When Ir2Au3 in P-3m1 is calculated with r2SCAN, the density is 20.02 g cm⁻³, the decomposition energy (negative if stable) is 47 meV/atom, the crystal binding energy relative to isolated atoms is 4.86 eV/atom and the total density of states (TDOS) at E_F is 0.53 per eV per atom.

When rhombohedral In3MoO6 in R3 is calculated with r2SCAN+U, the density is 7.05 g cm⁻³ and the decomposition energy (negative if stable) is 32 meV/atom.

We ran G0W0@HSE06 with spin-orbit coupling on monoclinic AgSbSe in P21/c (start: HSE06) and found that its G₀W₀ margin of the topological class is 0.21 eV and its signed inversion gap at the G0W0 level (negative when bands are inverted) is -0.25 eV.

When tetragonal V2O5 in I-42d is calculated with r2SCAN+rVV10, the formation energy is -2.05 eV/atom. Measurements on V2O5 (Pmmn) find a formation enthalpy of -1550 kJ/mol, or -2.295 eV/atom (298 K, Kubaschewski thermochemical tables).

We ran the RPA on the spins' coupling (on r2SCAN+U's orbitals) on V3Si4O10F2 in C2/m and found that its energy of antiparallel relative to parallel spins in the random phase approximation is -137 meV per magnetic atom.

When tetragonal Tl4PbTe3 in I4/mcm is calculated with r2SCAN+rVV10, the volume is 32.3 Å3/atom. When Tl4PbTe3 (I4/mcm) is measured, the volume is 31.96 Å³/atom (diffraction).

We ran HSE06 on tetragonal MnGeO4 in I41md and found that its calculated direct band gap is 2.82 eV.

We ran PBEsol on a tetragonal LuMnCoSi2(103) slab in P4/nmm and found that its surface energy per unit area is 2.06 J/m².